DFT results

NaLiZnS2 (No. 156), +1.5% biaxial strain parallel to (0001), zero out-of-plane strain / BLYP+D3 / theoretical VBM–CBM gap: 1.88 eV [lab value: unstrained NaLiZnS2 (alloy, P-3m1): band gap = 3.41 eV (UV-Vis transmission)]
C6H4BBrO2 (No. 15), biaxially strained by -1.5% in the (001) plane / r2SCAN / theoretical VBM–CBM gap: 4.03 eV
Cs4Mg2SnSi (Amm2) / PBEsol+D3(BJ) / theoretical VBM–CBM gap: 0.26 eV
Ni3AgSn3 (No. 8) / HSE06 / theoretical VBM–CBM gap: 0.00 eV
SiAs (R3m) / B1WC / theoretical VBM–CBM gap: 0.94 eV [lab value: SiAs (C2/m): band gap = 1.45 eV (powder, diffuse reflectance)]
kesterite Cu2ZnSnSe4 (I-4), +1.5% shear strain between [100] and [001] / SOGGA / theoretical VBM–CBM gap: 0.00 eV [lab value: unstrained Cu2ZnSnSe4 (I-4): band gap = 1.0 eV (direct)]
MoVPt2Te8 (P2) / rev-vdW-DF2 / theoretical VBM–CBM gap: 0.00 eV
C7H7ClO4 (No. 2), biaxially strained by +4.5% in the (010) plane / HSE06+D3 / theoretical VBM–CBM gap: 3.95 eV
BaSnBi2 (No. 63) / v2-sregTM / theoretical VBM–CBM gap: 0.00 eV
Co2ZrSi2 (No. 139), -3% [100] uniaxial strain, lateral dimensions fixed / HSE06 / theoretical VBM–CBM gap: 0.00 eV
CsAlSe2 (Immm), at 8 GPa / HSE06 / theoretical VBM–CBM gap: 3.18 eV
gamma-TeO2 (No. 19), +6.75% [010]/[100] shear strain / HSE06 / theoretical VBM–CBM gap: 4.11 eV [lab value: unstrained TeO2 (amorphous): optical gap = 3.79 eV (bulk glass)]